crystal  symmetry  system  theory  remark  result  experiment
CaNiN  P42/mmc, tetragonal  -  DFT (LDA)  -  volume 13.8 Å3/atom  volume 14.98 Å³/atom (diffraction)
Ti4IrAg  P4/mmm, tetragonal  at 2 GPa  hybrid DFT (HSE06)  without LO-TO splitting  highest optical phonon frequency at Γ 373 cm^-1  -
ordered AlAs0.75Sb0.25  Pmm2, orthorhombic  +1% biaxial strain in the (001) plane  PET-OMAD-S (machine-learned potential)  -  strain energy per atom 1.368 meV atom⁻¹; average in-plane stress (tensile positive) 0.898 GPa  -
Zr2NbMoC3  R3m, rhombohedral  -  DFT (r2SCAN)  -  calculated band gap 0.00 eV  -
YHBrI  P63mc, hexagonal  -1% uniaxial strain along [0001]  HSE06+D3  -  mean lateral strain ε_lat 0.034 %  -
Sn7SSe5Te  R3m, rhombohedral  on the lattice of Ge7SSe5Te  DFT (LDA)  -  N(E) within ~0.4 eV of EF 0.138 states/eV per atom  -
Cs3NaMoWO8  P3m1, trigonal  -  DFT-PBEsol  -  calculated band gap 4.65 eV  -
ordered Mg0.75Zn0.25O  R-3m, rhombohedral  +1.6% uniaxial strain along [1-100]  DFT-PBEsol  -  strain energy per atom 1.906 meV atom⁻¹; axial stress under uniaxial loading (tensile positive) 4.241 GPa  -
ZrCo2P2  P-3m1, trigonal  +2% uniaxial strain along [11-20]  hybrid DFT (HSE06)  -  calculated band gap 0.00 eV  -
AuIn2  Fm-3m  -  rSCAN  -  N(E) within ~0.4 eV of EF 0.321 states/eV per atom  -
Sr2ScLaIr  P4/mmm, tetragonal  -  DFT-PBEsol  without LO-TO splitting  highest optical phonon frequency at Γ 171 cm^-1  -
CaIn4Bi2  C2/m  -  PET-OMAD-S (machine-learned potential)  -  frequency of the lowest Γ-point optical mode (negative values denote imaginary frequencies) 39.99 cm^-1  -
ordered Sc0.5In0.5N  R-3m, rhombohedral  -  DFT-PBEsol  -  Debye temperature from elastic constants 593.7 K  -
HgIn2Te2Se2  P2, monoclinic  -  PET-OMAD-S (machine-learned potential)  -  bulk modulus B 30 GPa  -
GaSbO3  R3m  at 1.5 GPa  HSE06+BSE  -  n at 589 nm including e–h interaction 2.305  -
BaPdLiGa  R3m, rhombohedral  -  hybrid DFT (HSE06)  -  calculated band gap 0.00 eV  -